chalcopyrite cadmium silicon phosphide, +1.2% uniaxial strain along [110] by r2SCAN -> energy relative to the unstrained cell 0.994 meV/atom, uniaxial stress, positive in tension 1.238 GPa
Ge2 Pt1 Sr1 (space group R-3m) by r2SCAN -> computed band gap 0.00 eV
LiGeP (space group P3m1) by PET-OMat-S+D3(BJ) (machine-learned potential) -> elastic constant C44 11.59 GPa, Poisson's ratio (Hill average) 0.276, longitudinal speed of sound in a polycrystal 4.692 km/s, transverse speed of sound in a polycrystal 2.608 km/s, elastic Debye temperature 331.2 K
Ge1 Si4 Sn3 (space group P2) by PBEsol -> computed band gap 0.00 eV
h-scandium mononitride (space group P6$_{3}$/mmc) by M06-2X -> computed band gap 4.26 eV; vs observed: ScN (Fm-3m): band gap = 0.9 eV
Se1 Ta2 (space group P4/nmm), -2.4% uniaxial strain along [110] by r²SCAN+D3(BJ) -> lattice constant a 3.333 Å, lattice constant c 10.01 Å, density 13.18 g/cm³, mean distance to the nearest neighbour 2.678 Å, shortest distance from Ta to its first shell of neighbours 2.624 Å, longest distance from Ta to its first shell of neighbours 3.333 Å; vs observed: unstrained Se1 Ta2 (P4/nmm): a = 3.375, c = 9.832 Å
In2PtAg (space group P4/mmm) by WC (remark: doubtful: it relaxed to a cell whose proportions differ from the given one's by over 8%) -> density of states within about 0.2 eV of the Fermi level 0.322 states/eV per atom, mean Fermi velocity 8.506 10⁵ m/s
S2 Sn5 Te3 (space group Cm), +1% biaxial strain in the (001) plane by PBEsol -> longest distance from S to its first shell of neighbours 3.038 Å, strain normal to the (001) plane -0.941 %
NaNiO2 (space group P21/c), +4.5% shear strain between [100] and [010] by PBEsol -> net magnetic moment 0.25 μB/atom
In2 Mg1 O6 Zn2 (space group R3m) by PBEsol -> formation energy -1.69 eV/atom
As1 Cu1 Na2 S4 (space group I-42m) by HSE06 -> volume 23.1 Å³/atom
ZnSe (zinc(II) selenide) (space group P3m1), +2% biaxial strain in the (0001) plane by r²SCANh -> computed smallest direct gap 2.294 eV; vs observed: ZnSe (F-43m): band gap = 2.7 eV (p-type)